Computed values

When Cs$_4$Ca$_4$SbPAs$_2$ (space group I4mm) is calculated with r²SCAN, the density ρ is 3.587 g/cm³, the mean nearest-neighbor separation is 3.235 Å, the a is 7.398 Å, the unit-cell edge length c is 16.82 Å, the mean separation ⟨d⟩ between phosphorus and its 4 closest neighbors is 2.886 Å and the mean separation ⟨d⟩ between antimony and its 4 closest neighbors is 3.160 Å.
We ran BEEF-vdW on Al$_5$P$_3$As$_2$ (space group R3m) and found that its average volume per atom is 22 Å³/atom.
We ran rVV10 on Tl$_3$Ga$_3$SeS$_2$Te$_3$ (space group P1) and found that its average volume per atom is 30 Å³/atom.
We ran rSCAN on w-BN (space group P63mc) (-4.5% uniaxial strain along [11-20]) and found that its average volume per atom is 6 Å³/atom. In experiments on unstrained BN (F-43m), the volume is 5.91 Å³/atom (diffraction).